Ti2Nb3Mo3 in Pmm2 (+1.2% biaxial strain in the (010) plane) was studied in rev-vdW-DF2, where its electronic DOS in a window of about ±0.2 eV centered on the Fermi energy equals 1.275 states/eV per atom.
Within optB88-vdW, ReSTe in P-3m1 (on the lattice of WSTe) is found to have an electronic DOS in a window of about ±0.2 eV centered on the Fermi energy of 0.878 states/eV per atom.
Within DFT-LDA, ordered In0.5Al0.5P0.5Sb0.5 in P3m1 (at the lattice parameters of InGaPSb) is found to have an electronic DOS in a window of about ±0.2 eV centered on the Fermi energy of 0.088 states/eV per atom.
Within DFT (PBE), Al2Cu4Pt in R3m (ε_[0001] = +1.6%, uniaxial) is found to have an electronic DOS in a window of about ±0.2 eV centered on the Fermi energy of 0.336 states/eV per atom, an E_strained − E_unstrained of 1.960 meV per atom and a longitudinal stress in uniaxial tension (+) or compression (−) of 2.762 GPa.
TiN in Fm-3m (at the lattice parameters of ScN) was studied in r2SCAN meta-GGA, where its electronic DOS in a window of about ±0.2 eV centered on the Fermi energy equals 0.542 states/eV per atom, its average v_F equals 5.841 10⁵ m/s, its arithmetic mean of the Voigt and Reuss shear moduli equals 109.7 GPa, its E_VRH equals 253.3 GPa, its elastic stiffness constant C11 equals 219.9 GPa and its elastic stiffness constant C12 equals 73.18 GPa. Measurements on unstrained TiN (Fm-3m) find a shear modulus of 210 GPa (polycrystal, 298 K) and a Young's modulus of 440 GPa. Measurements on unstrained TiN (cubic, Fm-3m) find a C11 of 625 GPa and a C12 of 165 GPa.
CuCdO2 in R3m (ε_[0001] = -0.5%, uniaxial) was studied in WC, where its electronic DOS in a window of about ±0.2 eV centered on the Fermi energy equals 0.768 states/eV per atom, its average v_F equals 2.033 10⁵ m/s and its maximum site-projected spin moment equals 0.000 Bohr magnetons.
CuAl in P-6m2 (at the lattice parameters of TiCu) was studied in DFT (PBEsol), where its electronic DOS in a window of about ±0.2 eV centered on the Fermi energy equals 0.261 states/eV per atom and its average v_F equals 9.778 10⁵ m/s.
Within DFT-LDA, InAg2 in P6_3/mmc is found to have an electronic DOS in a window of about ±0.2 eV centered on the Fermi energy of 0.262 states/eV per atom.
D022 Pd3V (at the lattice parameters of TaPd3) was studied in DFT (PBE), where its electronic DOS in a window of about ±0.2 eV centered on the Fermi energy equals 0.871 states/eV per atom, its average v_F equals 2.902 10⁵ m/s, its degree of spin polarisation around E_F equals 40.23 % and its maximum site-projected spin moment equals 0.739 Bohr magnetons.
Within DFT (PBE), a free-standing 2D crystal of VHfS4 is found to have an electronic DOS in a window of about ±0.2 eV centered on the Fermi energy of 0.461 states/eV per atom, a degree of spin polarisation around E_F of 94.41 % and a maximum site-projected spin moment of 1.060 Bohr magnetons.
SnSi2 in I4/mmm was studied in DFT (PBEsol), where its electronic DOS in a window of about ±0.2 eV centered on the Fermi energy equals 0.463 states/eV per atom, its average v_F equals 11.55 10⁵ m/s and its energy per atom referenced to the P-3m1 structure equals 128.0 meV per atom.
Cu in Fm-3m was studied in optB88-vdW, where its electronic DOS in a window of about ±0.2 eV centered on the Fermi energy equals 0.297 states/eV per atom, its average v_F equals 11.17 10⁵ m/s, its arithmetic mean of the Voigt and Reuss shear moduli equals 47.34 GPa, its E_VRH equals 127.5 GPa, its elastic stiffness constant C11 equals 172.1 GPa and its elastic stiffness constant C12 equals 122.1 GPa. In the lab, Cu (Fm-3m) shows a shear modulus of 48 GPa (bulk), a Young's modulus of 125 GPa (fcc, 298 K), a C11 of 170 GPa (single crystal, 300 K, ultrasonic pulse-echo) and a C12 of 122 GPa (fcc).
Within DFT (PBEsol), TiFePt2Ni4 in Pmmm is found to have an electronic DOS in a window of about ±0.2 eV centered on the Fermi energy of 0.568 states/eV per atom, a degree of spin polarisation around E_F of -41.35 % and a maximum site-projected spin moment of 3.146 Bohr magnetons.
post-perovskite IrCaO3 ((001) plane strained biaxially by -0.8%) was studied in PW91, where its electronic DOS in a window of about ±0.2 eV centered on the Fermi energy equals 0.619 states/eV per atom.
ReWS4 in P-6m2 was studied in rev-vdW-DF2, where its electronic DOS in a window of about ±0.2 eV centered on the Fermi energy equals 0.543 states/eV per atom, its degree of spin polarisation around E_F equals 14.72 % and its maximum site-projected spin moment equals 0.404 Bohr magnetons.
Within r2SCAN meta-GGA, CaCu5-type Co5Gd is found to have an electronic DOS in a window of about ±0.2 eV centered on the Fermi energy of 1.261 states/eV per atom, a degree of spin polarisation around E_F of -75.53 % and a maximum site-projected spin moment of 6.602 Bohr magnetons.
Within DFT-LDA, WSnS4 in P3m1 is found to have an electronic DOS in a window of about ±0.2 eV centered on the Fermi energy of 0.208 states/eV per atom.
PtGe3Se3Te in P4/mmm was studied in DFT (PBE) (remark: doubtful), where its electronic DOS in a window of about ±0.2 eV centered on the Fermi energy equals 0.246 states/eV per atom.
In2CuAg in Pmmm was studied in r2SCAN meta-GGA, where its electronic DOS in a window of about ±0.2 eV centered on the Fermi energy equals 0.293 states/eV per atom and its average v_F equals 10.77 10⁵ m/s.
AlLa3 in Pm-3m was studied in r2SCAN meta-GGA, where its electronic DOS in a window of about ±0.2 eV centered on the Fermi energy equals 1.317 states/eV per atom, its average v_F equals 3.174 10⁵ m/s, its arithmetic mean of the Voigt and Reuss shear moduli equals 20.40 GPa, its E_VRH equals 52.07 GPa, its elastic stiffness constant C11 equals 59.21 GPa and its elastic stiffness constant C12 equals 28.54 GPa.
Within r2SCAN meta-GGA, ordered Ba0.5Sr0.5NbO3 in P4/mmm (under an applied pressure of 10 GPa) is found to have an electronic DOS in a window of about ±0.2 eV centered on the Fermi energy of 0.240 states/eV per atom.
calcite-type VBO3 in R-3c ((0001) plane strained biaxially by -1%) was studied in revPBE, where its electronic DOS in a window of about ±0.2 eV centered on the Fermi energy equals 0.405 states/eV per atom, its degree of spin polarisation around E_F equals 100 % and its maximum site-projected spin moment equals 1.868 Bohr magnetons.
Within DFT (PBE), α-MoSi2 in I4/mmm (+0.75% biaxial strain in the (110) plane) is found to have an electronic DOS in a window of about ±0.2 eV centered on the Fermi energy of 0.090 states/eV per atom, an E_strained − E_unstrained of 2.359 meV per atom and an average in-plane stress (σ_xx + σ_yy)/2 (tensile > 0) of 3.774 GPa.
Pt5CoFe4 in P4/mmm (ε_[100] = -2.25%, uniaxial) was studied in DFT (PBEsol), where its electronic DOS in a window of about ±0.2 eV centered on the Fermi energy equals 0.720 states/eV per atom, its degree of spin polarisation around E_F equals -39.94 %, its maximum site-projected spin moment equals 2.852 Bohr magnetons and its longitudinal stress in uniaxial tension (+) or compression (−) equals -9.982 GPa.